Simulation summary

| Formula | Space group | System | observed | Method | Atomic volume [Å³/atom] |
|---|---|---|---|---|---|
| 51R-SiC | R3m, No. 160 | uniaxial strain ∥ [0001]: +0.75% | unstrained SiC (51-layer polytype, R3m): volume = 10.34 Å³/atom (diffraction) | DFT (r2SCAN) | 10.4 |
| GeSi₂ | P3m1, No. 156 | uniaxial strain ∥ [0001]: -3% | - | GFN1-xTB (tight binding) | 22.4 |